Calculated properties

Task: estimate the MACE-MPA-0 (machine-learned potential) result for TaTi2N3 (#8).
Answer: mean atomic volume 10.2 Å³/atom

Q: What does GGA-PBEsol give for ordered Ge1.5Si1.5N4 (#6) (+2.25% biaxial strain in the (001) plane)?
A: The mean atomic volume is 11.7 Å³/atom.

Q: What does PET-OMat-S+D3(BJ) (machine-learned potential) give for W3MoS4Se4 (#156) (-2% biaxial strain in the (0001) plane)?
A: The mean atomic volume is 18.1 Å³/atom.

Q: What does vdW-DF-cx give for hexagonal NiSe (P63/mmc)?
A: The mean atomic volume is 15.4 Å³/atom.
When it is measured, the volume is 15.51 Å³/atom (diffraction).